DFT results

Mg32Hf4BiN3 (space group P-3m1, no. 164) by DFT (r2SCAN) → volume per atom 21.2 Å³ per atom
Hg3Ti6N4 (space group P6_3/mmc, no. 194) by DFT (r2SCAN) → volume per atom 13.3 Å³ per atom
CaPtSiO5 (space group Pbam) by DFT (r2SCAN) → volume per atom 10.9 Å³ per atom
FePd2 (space group P-3m1, no. 164) by DFT (r2SCAN) → volume per atom 14.2 Å³ per atom
Ho14Si3As13 (space group P-6m2) by DFT (r2SCAN) → volume per atom 23.4 Å³ per atom
WCd7As16 (space group I222, no. 23) by r2SCAN+rVV10 → volume per atom 24.2 Å³ per atom
La15Ni9O32 (space group P1, no. 1) by r2SCAN+U → volume per atom 13.5 Å³ per atom
Ca2MgWO6 (space group R3, no. 146) by r2SCAN+U → volume per atom 11.7 Å³ per atom; vs expt.: Ca2MgWO6 (P21/c): volume = 11.60 Å³/atom (293 K, diffraction)
Ag2CdSiTeSe3 (space group Cm) by r2SCANh → volume per atom 27.0 Å³ per atom
BaZnO2 (space group Cmcm, no. 63) by hybrid DFT (HSE06) → volume per atom 15.5 Å³ per atom; vs expt.: BaZnO2 (P3121): volume = 16.84 Å³/atom (diffraction)
CuCrO4 (space group Pnma, no. 62) by r2SCAN+rVV10 → volume per atom 11.8 Å³ per atom
Ca2MnO4 (space group Pbam, no. 55) by hybrid DFT (HSE06) → volume per atom 11.7 Å³ per atom